First-principles data

Formula	Space group	System	Theory	Remark	Volume [Å³/atom]	experiment
TaNb₂Si₂	P4/mbm, #127	-	r2SCAN	-	16	-
CaGeTe₂	P4/mmm, #123	-	PET-MAD-S 1.6 (machine-learned potential)	-	30	-
potassium ytterbium diselenide	P6₃/mmc, #194	-	HSE06	-	28	KYbSe2 (R-3m): volume 27.68 Å³/atom (293 K, diffraction)
YSc2InN	P4/mmm	-	PBEsol	-	19	-
BaNa₂GeSSe₃	Cm, #8	biaxial ε∥ = +1%, (001) plane	SevenNet-0 (machine-learned potential)	-	28	-
barium zincate	P3₁21, #152	biaxial ε∥ = -2.4%, (101̄0) plane	rigid-ion Morse (force field)	-	17	unstrained BaZnO2 (P3121): volume 17.00 Å³/atom (diffraction)
SrCaHf2O6	I-42m	-	r2SCAN	-	13	-
Pb₂Mg₂SSe₃	P4mm, #99	under 3 GPa	SevenNet-l3i5 (machine-learned potential)	-	24	-
HgGaAlSe3Te	P1	-	N12	-	28	-
Zn₅HgSe₃Te₃	P3m1, #156	-	SevenNet-l3i5 (machine-learned potential)	-	28	-
orthorhombic beryllium silicon nitride	Pna2₁, #33	biaxial ε∥ = -0.75%, (001) plane	r2SCAN	-	8	unstrained BeSiN2 (Pna21): volume 8.36 Å³/atom (diffraction)
C2H6Mg	P21/c	-	r2SCAN+D3(BJ)-ATM+SOC	-	8	-
KNa2YCl6	R3	-	r2SCAN	-	28	-
zirconium triselenide	P2₁/m, #11	biaxial ε∥ = +2%, (001) plane	r2SCAN+D3(BJ)	-	25	unstrained ZrSe3 (P21/m): volume 23.89 Å³/atom (diffraction)
Na4C4P3N	Fmm2	Fmm2 order	MACE-MPA-0 (machine-learned potential)	doubtful: it relaxed to a cell whose proportions differ from the given one's by over 8%	22	-
Ti2IrPtNi2Tl2	P-4m2	-	PBEsol	-	15	-